DFT results

compound; symmetry; case; method; remark; result; expt.
TiIr; Cmmm; (001) plane strained biaxially by +1.5%; MACE-MPA-0 (machine-learned potential); -; lowest ω_opt(Γ) (< 0 if imaginary) 78.01 cm-1; -
RbBrF2; P63/mmc; -; DFT-LDA; -; formation energy -2.00 eV/atom; -
Ti2NiAl3; P3m1; -; DFT-LDA; doubtful: it includes the strain energy of another functional's geometry; formation energy -0.20 eV/atom; -
B3N2P; R32; -; GFN1-xTB (tight binding); -; lowest ω_opt(Γ) (< 0 if imaginary) 21.78 cm-1; -
γ''-NbNi₃; -; -1% strain applied along the [001] axis; HSE; without LO-TO splitting; highest optical phonon frequency at Γ 251 cm-1; -
L10 NiFe; -; (110) plane strained biaxially by +1%; LDA+SOC; -; "mean density of states in a window of roughly ±0.2 eV centred on E_F 0.732 states/eV per atom; largest on-site spin moment 2.509 μB; highest atom-resolved orbital moment m_L in absolute value 0.057 μB"; unstrained Fe0.5Ni0.5 (alloy, Fm-3m): ordered moment = 2.54 μB (single crystal, for Fe, 300 K, disordered, neutron scattering)
Ba₂LaRuO₆; P1̄; pressure: 8 GPa; GGA-PBEsol; not the ground state; largest on-site spin moment 1.635 μB; Ba2LaRuO6 (P-1) at ambient pressure: ordered moment = 1.96 μB (powder, for Ru, neutron diffraction)
ScLiTe2; R3m; -; r²SCAN; -; conduction-band effective mass 0.78 m_0; -
Ti₅Ir; Cmmm; -; GGA-PBEsol; -; formation energy -0.36 eV/atom; -
MgCd₂Zn₂Te₅; I4̄m2; -; GGA-PBEsol; -; conduction-band effective mass 0.09 m_0; -
HfTaF₆; Fm3̄m; same cell size and shape as HfVF₆; SCAN; doubtful: a missing or small moment may come from starting with too little spin, or none; mean density of states in a window of roughly ±0.2 eV centred on E_F 0.962 states/eV per atom; -
aluminium selenide; Cm; -; r2SCAN+D3(BJ); -; theoretical electronic band gap 1.81 eV; Al2Se3 (α): band gap = 3.1 eV
CdInGaSnAs₄; I4̄; -; DFT-LDA; -; alloy formation enthalpy from the I4̄2m parent compounds CdIn₂SnAs₄ and CdGa₂SnAs₄ -2.281 meV/atom; -
NbTi₂InB; P4/mmm; -; HSE; -; theoretical electronic band gap 0.00 eV; -
Fe5Ni; P4/mmm; +3% uniaxial strain along [001], other dimensions held; PET-OMat-S (machine-learned potential); not the ground state; "strain-induced change in total energy 8.627 meV/atom; tension-positive uniaxial stress 8.086 GPa"; -
SrPt₃Ga₂; P6/mmm; -; PET-MAD-S 1.6 (machine-learned potential); -; cell volume per atom 18.4 A^3/atom; -
α-elemental boron; -; pressure: 10 GPa; HSE; -; theoretical lowest direct bandgap 2.298 eV; B (amorphous): smallest direct gap = 1.38 eV (film, from spectral dependence of imaginary permittivity, optical constants)
In₃AlSbN₃; Pmm2; -; r²SCAN; -; cell volume per atom 18.0 A^3/atom; -
Co₂AlSi₂; P3̄m1; -; PET-OMat-S (machine-learned potential); -; lowest ω_opt(Γ) (< 0 if imaginary) 198.6 cm-1; -
AgGa₂AsTe₂; I4̄m2; -; GGA-PBEsol; -; lowest ω_opt(Γ) (< 0 if imaginary) 31.45 cm-1; -
Ag₄TiTeS₃; Cm; -; GGA-PBEsol; -; bulk elastic modulus 53 GPa; -
CsBeAs; P6₃/mmc; -; GGA-PBEsol; doubtful; total (electronic + ionic) dielectric constant 13.1; -
LaTiPd₂Zn; I4̄m2; -; HSE; -; cell volume per atom 19.9 A^3/atom; -
MnRhPtIn; F4̄3m; -; GGA-PBEsol; -; net magnetic moment μ 1.15 μB per atom; -